Calculated properties

crystal & symmetry & functional & cell volume per atom [Å³ per atom] & observed \\
\hline
PbRe2O6 & P-31m & SevenNet-l3i5 (machine-learned potential) & 14.7 & - \\
Cu2CdTiS4 & No. 121 & PET-OMat-S (machine-learned potential) & 20.5 & - \\
hexagonal GeO2 & - & rigid-ion Morse (force field) & 16.6 & volume 13.54 Å³/atom (298 K, diffraction) \\
LaYPd2 & No. 225 & PET-OMat-S (machine-learned potential) & 23.5 & - \\